First-principles data

At the PBE+D3 level, K2CuNbS4 in Fddd shows a V/N of 25.2 Å³ per atom. Experimentally, K2CuNbS4 (Fddd) has a volume of 26.50 Å³/atom (diffraction).